Simulation summary

compound	symmetry	system	experimental value	method	result
Bi$_{2}$S$_{3}$ (bismuth sulphide)	R$\bar{3}$m, No. 166	-	Bi2S3 (Pnma): cohesive energy 2.89 eV per atom (heats of formation); Bi2S3 (bismuthinite, Pnma): density 6.81 g/cm³ (calculated from cell, X-ray)	r²SCAN+rVV10	theoretical density 6.52 g/cc; decomposition energy ΔE$_{d}$ (compound minus competing phases) 33 meV per atom; atomization energy per atom 3.26 eV per atom
half-Heusler TaRuSb	-	-	-	r²SCAN+rVV10	shear modulus μ 79 GPa; modulus of elasticity 209 GPa
CdZn4O5	Cc	neutral O vacancy	-	r²SCAN	change in net magnetic moment per vacancy 0.00 μ_B
beta-Mn$_{3}$Al$_{9}$Si(0001)	-	-	-	r²SCAN	γ$_{surf}$ 1.5 J m-2
Y$_{2}$(SO$_{4}$)$_{3}$ (diyttrium trisulfate)	R$\bar{3}$c, No. 167	-	Y2(SO4)3 (phase not stated): density 2.606 g/cm³	r²SCAN	theoretical density 2.66 g/cc; decomposition energy ΔE$_{d}$ (compound minus competing phases) -106 meV per atom; atomization energy per atom 5.33 eV per atom
SrY$_{2}$Se$_{3}$(10$\bar{1}$2)	P$\bar{3}$m1, No. 164	-	-	r²SCAN	γ$_{surf}$ 0.5 J m-2
TeO$_{3}$ (tellurium(VI) oxide)	R$\bar{3}$c, No. 167	no spin	TeO3 (R-3c): volume 11.27 Å³/atom (diffraction)	HSE06	cell volume per atom 12 A^3/atom
KHg	P$\bar{1}$, No. 2	-	-	r²SCAN	magnetic moment per atom 0.0 μ_B/atom
sulvanite-type copper tantalum sulfide	-	carriers: holes	-	HSE06 with spin-orbit coupling where it matters, averaged at 300 K, over all directions	direction-averaged hole mass from HSE06 1.02 m0
KNaSe	Pnma, No. 62	As-on-Se substitution (As$_{\mathrm{Se}}$)	-	r²SCAN+rVV10, against HSE06's band edges	deepest defect level measured from the nearest band edge 1.31 eV; E$_{C}$ − E$_{D}$ 2.57 eV; dopant acceptor level above the VBM 1.80 eV
SrMg$_{8}$Al$_{4}$(001)	I4/mmm, No. 139	-	-	r²SCAN	work function 4.0 eV
BiAsO$_{4}$ (bismuth orthoarsenate)	I4$_{1}$/a, No. 88	neutral O vacancy defect (Vac$_{\mathrm{O}}$)	-	r²SCAN	change in net magnetic moment per vacancy 0.00 μ_B